Ga2Cr6GeCN2 (Cmcm) / r²SCAN / atomic volume 11.6 Å³ per atom
Cu2ZnMn(AsO4)2 (Pmma) / r²SCAN+U / atomic volume 11.4 Å³ per atom
orthorhombic perovskite FeTbO3 / r²SCAN / atomic volume 11.3 Å³ per atom; vs measured: volume 11.39 Å³/atom (diffraction)
Na2HgGe (Cmcm) / r²SCAN+rVV10 / atomic volume 24.7 Å³ per atom
Ni3CuNaO8 (P2_1/m) / r²SCAN+U / atomic volume 12.5 Å³ per atom
OsBa2C2 (P-3m1) / r²SCAN / atomic volume 24.0 Å³ per atom
Ba2Zn3Se5 (Cm) / r²SCAN / atomic volume 27.0 Å³ per atom
Zr2CO2 (R-3m) / r²SCAN+rVV10 / atomic volume 14.5 Å³ per atom
Bi2SnAgRb (P2) / r²SCAN / atomic volume 33.0 Å³ per atom
Cr2CN (P6_3/mmc) / r²SCAN / atomic volume 8.8 Å³ per atom
CuPt3CrS5 (P1) / r²SCAN+rVV10 / atomic volume 17.5 Å³ per atom
BeP2 (I4_1/amd) / r²SCAN / atomic volume 15.7 Å³ per atom
MgSn2Sb2 (P1) / r²SCAN+rVV10 / atomic volume 34.5 Å³ per atom
Cu3Si3B2 (P1), no spin / r²SCAN / atomic volume 12.8 Å³ per atom
Be7Mg5As8 (P3m1) / r²SCAN+rVV10 / atomic volume 16.4 Å³ per atom
Au3RhSb2 (P2_1/c) / r²SCAN+rVV10 / atomic volume 19.8 Å³ per atom
NiTeSe5 (Immm) / r²SCAN+rVV10 / atomic volume 22.1 Å³ per atom
MoCuS2 (P1) / r²SCAN+rVV10 / atomic volume 15.8 Å³ per atom
Cu5Ca2N3 (Pmm2) / r²SCAN / atomic volume 13.2 Å³ per atom
IrCr2Se5 (P-1) / r²SCAN+rVV10 / atomic volume 20.0 Å³ per atom
HfMo4C5 (R-3m) / r²SCAN / atomic volume 10.6 Å³ per atom
Zr3GaN5 (C2/m), no spin / r²SCAN / atomic volume 13.0 Å³ per atom
Rh40Be19Si21 (I4/m) / r²SCAN / atomic volume 11.6 Å³ per atom
AlFeMnNb (F-43m) / r²SCAN / atomic volume 14.5 Å³ per atom